Simulation summary

At the DFT (PBEsol) level, L12 Pt3Pb shows an electronic DOS in a window of about ±0.4 eV centered on the Fermi energy of 0.317 states/eV per atom. At the DFT-LDA level, an Au atom occupying a Hg lattice site (Au_Hg) in HgTl2C2 (mercury thallium carbide) (P-3m1, #164) (14.3% Au) shows an electronic DOS in a window of about ±0.4 eV centered on the Fermi energy of 0.473 states/eV per atom. According to r2SCAN+rVV10, a neutral S-on-Mo antisite (S_Mo) in VMoSTe3 (P3m1, #156) (24-atom cell) has an electronic DOS in a window of about ±0.4 eV centered on the Fermi energy of 0.380 states/eV per atom, a spin polarization near EF of 11.97 %, a net spin magnetisation per cell of 5.761 μ_B and a maximum atom-resolved spin moment of 1.185 μ_B. According to DFT-LDA, Ti2NbVSi8 (titanium niobium vanadium silicide) (Pmm2, #25) has an electronic DOS in a window of about ±0.4 eV centered on the Fermi energy of 0.442 states/eV per atom. According to DFT (r2SCAN), TaFe2 (Fd-3m) has an electronic DOS in a window of about ±0.4 eV centered on the Fermi energy of 0.948 states/eV per atom, a spin polarization near EF of 12.17 % and a maximum atom-resolved spin moment of 2.146 μ_B. At the DFT (PBE) level, Mn substituting for Mo in C15 ZrMo2 (Fd-3m) (1 in 16) shows an electronic DOS in a window of about ±0.4 eV centered on the Fermi energy of 0.665 states/eV per atom. As measured, LaFeO3 (Pnma) has an ordered moment of 4 μB (for Fe, 290 K, neutron powder diffraction). According to PBE+U, lanthanum iron oxide (R-3c, #167) has an electronic DOS in a window of about ±0.4 eV centered on the Fermi energy of 0.057 states/eV per atom, a spin polarization near EF of -5.03 % and a maximum atom-resolved spin moment of 4.220 μ_B. At the DFT (r2SCAN) level, CSi5 (Amm2, #38) shows an electronic DOS in a window of about ±0.4 eV centered on the Fermi energy of 0.075 states/eV per atom. At the DFT (PBEsol) level, a Bi atom occupying a W lattice site (Bi_W) (site 2 of 2) in TaW2MoSe8 (tantalum tungsten molybdenum selenide) (P3m1, #156) (25% Bi) shows an electronic DOS in a window of about ±0.4 eV centered on the Fermi energy of 0.284 states/eV per atom. According to DFT (PBE), Fe substituting for Ni (next to 6 Co and 6 Ni) in IrCo2Ni (P3m1) (25% Fe) has an electronic DOS in a window of about ±0.4 eV centered on the Fermi energy of 1.236 states/eV per atom, a spin polarization near EF of -25.58 %, a net spin magnetisation per cell of 18.63 μ_B and a maximum atom-resolved spin moment of 2.514 μ_B. According to DFT (PBEsol), a neutral Zr vacancy (V_Zr) in Hf3ZrN4 (hafnium zirconium nitride) (P4/mmm, #123) (32-atom cell) has an electronic DOS in a window of about ±0.4 eV centered on the Fermi energy of 0.260 states/eV per atom. According to DFT (r2SCAN), a substitutional Pb dopant (Pb_Tl) in hexagonal close-packed elemental thallium (under -1% of biaxial strain in the (0001) plane, 1 in 36) has an electronic DOS in a window of about ±0.4 eV centered on the Fermi energy of 0.420 states/eV per atom. According to PBE+D3(BJ), a Sb atom occupying a Te lattice site (Sb_Te) in HfSTe (P3m1, #156) (1 in 9) has an electronic DOS in a window of about ±0.4 eV centered on the Fermi energy of 0.259 states/eV per atom. At the DFT-LDA level, the Na-Bi compound NaBi3 (Pm-3m, #221) shows an electronic DOS in a window of about ±0.4 eV centered on the Fermi energy of 0.558 states/eV per atom. At the DFT (PBE) level, Bi substituting for Zr (site 2 of 4) in HfZr7N8 (C2/m) (1 in 14) shows an electronic DOS in a window of about ±0.4 eV centered on the Fermi energy of 0.346 states/eV per atom. According to DFT (PBE), a neutral Zr-on-Ti antisite in ZrTiSi2 (Pmc21) (32-atom cell) has an electronic DOS in a window of about ±0.4 eV centered on the Fermi energy of 0.353 states/eV per atom. According to rVV10, Ge7C (P3m1) (remark: doubtful) has an electronic DOS in a window of about ±0.4 eV centered on the Fermi energy of 0.159 states/eV per atom. According to DFT (PBEsol), the Ca-Cu-Al compound Ca2CuAl7 (Cmm2, #35) has an electronic DOS in a window of about ±0.4 eV centered on the Fermi energy of 0.272 states/eV per atom. At the DFT (r2SCAN) level, a neutral Al-on-Ti antisite (next to 6 Al, 2 Ga and 4 Ti) in Ti6GaAl5 (C2/m) (36-atom cell) shows an electronic DOS in a window of about ±0.4 eV centered on the Fermi energy of 0.712 states/eV per atom. At the DFT (r2SCAN) level, TaNb2WO8 (tantalum niobium tungsten oxide) (Cmm2, #35) shows an electronic DOS in a window of about ±0.4 eV centered on the Fermi energy of 0.386 states/eV per atom. According to optB88-vdW, Sb substituting for Ge in WGeSi (I4mm) (1 in 9) has an electronic DOS in a window of about ±0.4 eV centered on the Fermi energy of 0.204 states/eV per atom. At the DFT (PBE) level, an Al atom occupying a Mo lattice site (Al_Mo) in TaMoS2Se2 (P3m1, #156) (1 in 4) shows an electronic DOS in a window of about ±0.4 eV centered on the Fermi energy of 0.572 states/eV per atom. At the DFT (PBE) level, rocksalt yttrium monosulphide (Fm-3m, #225) shows an electronic DOS in a window of about ±0.4 eV centered on the Fermi energy of 0.473 states/eV per atom. According to DFT (r2SCAN), a neutral Pt-on-Ti antisite (Pt_Ti) in α-TiPt (32-atom cell) has an electronic DOS in a window of about ±0.4 eV centered on the Fermi energy of 0.820 states/eV per atom. At the DFT (PBE) level, a Nb atom occupying a W lattice site (Nb_W) in TaWSi4 (tantalum tungsten silicide) (C2/m, #12) (25% Nb) shows an electronic DOS in a window of about ±0.4 eV centered on the Fermi energy of 0.249 states/eV per atom. At the DFT (PBE) level, vanadium diboride (Cmmm, #65) shows an electronic DOS in a window of about ±0.4 eV centered on the Fermi energy of 0.411 states/eV per atom, an isotropically averaged Drude plasma energy of 5.987 eV and a ρ × λ (directional average) of 7.189 10⁻¹⁶ Ω m². According to DFT (PBE), a neutral Te-on-In antisite (Te_In) in In2GaTe3 (indium gallium telluride) (P-3m1, #164) (24-atom cell) has an electronic DOS in a window of about ±0.4 eV centered on the Fermi energy of 0.443 states/eV per atom. At the DFT (PBEsol) level, Zn substituting for Al (site 1 of 2) in NbWMo2Ru2Al2 (P-4m2) (25% Zn) shows an electronic DOS in a window of about ±0.4 eV centered on the Fermi energy of 0.929 states/eV per atom. According to DFT-LDA, a neutral C interstitial (C_i) in Li-Rh-Pt-Ga compound Li2RhPtGa4 (R-3m, #166) (32-atom cell) has an electronic DOS in a window of about ±0.4 eV centered on the Fermi energy of 0.304 states/eV per atom. According to GFN1-xTB (tight binding), a neutral native Mo interstitial (Mo_i) in NbW2MoSe8 (niobium tungsten molybdenum selenide) (Pmm2, #25) (24-atom cell) has an electronic DOS in a window of about ±0.4 eV centered on the Fermi energy of 0.418 states/eV per atom. At the DFT-LDA level, a neutral Ti vacancy (V_Ti) in TiMoS3Se (P3m1, #156) (24-atom cell) (remark: doubtful) shows an electronic DOS in a window of about ±0.4 eV centered on the Fermi energy of 0.152 states/eV per atom. According to DFT (r2SCAN), a neutral Al vacancy (V_Al) in 211 MAX phase Nb2CAl (32-atom cell) has an electronic DOS in a window of about ±0.4 eV centered on the Fermi energy of 0.430 states/eV per atom.